Simulation summary

Compound & Space group & System & Functional & Remark & Result & measured \\
\hline
α-quartz silicon dioxide & No. 152 & - & SevenNet-0 (machine-learned potential) & - & volume 13 Å³ per atom & volume = 12.56 Å³/atom (diffraction) \\
B$_{3}$N$_{2}$P & No. 156 & (11$\bar{2}$0) surface plane, 4.1 Å thick & PET-OMat-S (machine-learned potential) & - & surface energy 1.0 J/m² & - \\
ordered Sn$_{0.25}$Ge$_{0.75}$ & No. 156 & - & LDA & - & density of states within about 0.4 eV of the Fermi level 0.090 states/eV per atom & - \\
InS & - & sheet & PBE & - & lattice constant a 3.908 Å; height between the outermost atoms 5.180 Å & - \\
NbZrC$_{2}$ & No. 166 & neutral vacant C site ($\mathrm{Va_{C}}$), calculated in a cell of 28 atoms & PBE & - & density of states within about 0.4 eV of the Fermi level 0.291 states/eV per atom & - \\
Cu$_{2}$KRbO$_{4}$ & No. 38 & - & MACE-MPA-0+D3(BJ) (machine-learned potential) & doubtful: it relaxed to a cell whose proportions differ from the given one's by over 8% & bulk modulus 39 GPa & - \\
Chevrel-phase lanthanum molybdenum sulfide & - & neutral S self-interstitial ($\mathrm{S_{i}}$), 30-atom simulation cell, with respect to the elemental phases & r2SCAN & doubtful: it includes the strain energy of another functional's geometry & formation energy 1.8 eV & - \\
Ni2SbPS6 & P31m & neutral Ni vacancy, 30-atom cell, from the pure elements & optB88-vdW & doubtful: it includes the strain energy of another functional's geometry & formation energy 1.6 eV & - \\
α-zirconium monosilicide & - & (0 1 0) surface plane, 3.8 Å thick & PET-OMAD-S (machine-learned potential) & - & surface energy 2.0 J/m² & - \\
ReWBa$_{2}$O$_{6}$ & No. 225 & - & PBEsol & - & lattice constant a 8.031 Å & - \\
CoPtOSe & No. 160 & (11$\bar{2}$0) surface plane, 4.7 Å thick & revPBE & - & density of states within about 0.2 eV of the Fermi level 0.905 states/eV per atom & - \\
Zn2SSe & R3m & neutral Zn-on-S antisite, 28-atom cell, from the pure elements & MACE-MPA-0 (machine-learned potential) & - & formation energy 3.7 eV & - \\
ZrHfN$_{2}$I$_{2}$ & No. 160 & neutral vacant N site ($\mathrm{Va_{N}}$) (next to 1 Hf and 3 Zr), calculated in a cell of 24 atoms & PBEsol & doubtful: the moment doesn't fit the electron count, so bands are partly filled on this k-mesh & calculated widest gap near the Fermi level 0.657 eV; calculated gap between filled and empty levels 0.000 eV & - \\
NiPtGe$_{2}$ & No. 31 & (1 0 0) surface plane, 7.2 Å thick & r2SCAN & - & calculated band gap 0.0 eV & - \\
CdZnMg$_{5}$Se$_{7}$ & No. 44 & neutral vacant Mg site ($\mathrm{Va_{Mg}}$) (site 3 of 5), 28-atom simulation cell, with respect to the elemental phases & PET-MAD-S 1.6 (machine-learned potential) & - & formation energy 4.3 eV & - \\
BiV$_{3}$Sb & No. 166 & - & MS2 & doubtful: it includes the strain energy of another functional's geometry & energy of mixing from V3Sb2 and V3Bi2 in the R-3m structure 22.05 meV/atom & - \\